First-principles data

compound & space group & system & functional & remark & result & observed \\
\hline
monoclinic In$_{2}$GaAlAs$_{3}$P & Cm, #8 & +2.4% biaxial strain in the (001) plane & GGA-PBEsol & - & lattice constant a 13.97 Å; lattice constant b 4.216 Å; lattice constant c 7.007 Å; density 4.777 g/cm³; mean distance to the nearest neighbour 2.473 Å; shortest distance from P to its first shell of neighbours 2.372 Å & - \\
LiBGeO4 & I-4 & - & GGA-PBEsol & - & lattice constant a 4.510 Å; lattice constant c 6.899 Å; density 3.654 g/cm³; mean distance to the nearest neighbour 1.590 Å; shortest distance from O to its first shell of neighbours 1.475 Å; longest distance from O to its first shell of neighbours 1.475 Å & a = 4.501, c = 6.898 Å \\
monoclinic K$_{3}$GdO$_{3}$ & C2/m, #12 & - & PBE+U & - & lattice constant a 7.511 Å; lattice constant b 12.24 Å; lattice constant c 7.067 Å; β of the conventional cell 96.40 ° & - \\
baddeleyite-type TaNO & - & +3% uniaxial strain along [100] & GGA-PBE & - & lattice constant a 5.159 Å; lattice constant b 5.030 Å; lattice constant c 5.207 Å; density 10.56 g/cm³; mean distance to the nearest neighbour 2.045 Å; shortest distance from O to its first shell of neighbours 2.035 Å & TaNO (baddeleyite (monoclinic), P21/c): a = 4.967, b = 5.035, c = 5.183 Å (300 K, powder XRD, on the paper's own axes) \\
tetragonal RuFe$_{2}$Pd & P4/mmm, #123 & - & GGA-PBEsol & not the ground state & lattice constant a 2.973 Å; lattice constant c 5.884 Å; density 10.19 g/cm³; mean distance to the nearest neighbour 2.544 Å; shortest distance from Fe to its first shell of neighbours 2.522 Å; longest distance from Fe to its first shell of neighbours 3.095 Å & - \\
monoclinic PdNi$_{3}$Ge$_{4}$ & Pm, #6 & at 1.5 GPa & GGA-PBE & - & lattice constant a 5.489 Å; lattice constant b 3.506 Å; lattice constant c 5.952 Å; density 8.306 g/cm³; mean distance to the nearest neighbour 2.389 Å; shortest distance from Ni to its first shell of neighbours 2.325 Å & - \\
monoclinic Tl$_{2}$Y$_{2}$S$_{3}$O & Pm, #6 & - & GGA-PBEsol & - & lattice constant a 6.630 Å; lattice constant b 3.804 Å; lattice constant c 7.825 Å; density 6.142 g/cm³; mean distance to the nearest neighbour 2.595 Å; β of the conventional cell 106.8 ° & - \\
trigonal In$_{3}$Ga$_{2}$AlSb$_{6}$ & P3m1, #156 & P3m1 order with 0% unlike pairs & GGA-PBEsol & - & lattice constant a 4.477 Å; lattice constant c 21.89 Å; density 5.424 g/cm³; mean distance to the nearest neighbour 2.706 Å & - \\
trigonal CeOTe & P3m1, #156 & +1.6% biaxial strain in the (11-20) plane & GGA-PBE & - & lattice constant a 3.892 Å; lattice constant c 18.07 Å; density 6.045 g/cm³; mean distance to the nearest neighbour 2.651 Å; shortest distance from O to its first shell of neighbours 2.274 Å; longest distance from O to its first shell of neighbours 2.436 Å & - \\
orthorhombic Si$_{2}$CSn & Pmm2, #25 & at 10 GPa & GGA-PBEsol & - & lattice constant a 3.115 Å; lattice constant b 3.868 Å; lattice constant c 5.273 Å; density 4.884 g/cm³; mean distance to the nearest neighbour 2.048 Å; shortest distance from Sn to its first shell of neighbours 2.175 Å & - \\
rhombohedral In$_{2}$Al$_{2}$BN$_{5}$ & R3m, #160 & at 12 GPa & GGA-PBE & - & lattice constant a 3.122 Å; lattice constant c 39.23 Å; density 5.482 g/cm³; mean distance to the nearest neighbour 1.811 Å; shortest distance from N to its first shell of neighbours 1.460 Å; longest distance from N to its first shell of neighbours 2.115 Å & - \\
monoclinic Nb$_{2}$WMoS$_{8}$ & Cm, #8 & -1.5% uniaxial strain along [001] & PBE+D3(BJ) & - & lattice constant a 24.46 Å; lattice constant b 3.243 Å; lattice constant c 5.518 Å; density 5.620 g/cm³; mean distance to the nearest neighbour 2.412 Å; shortest distance from S to its first shell of neighbours 2.397 Å & - \\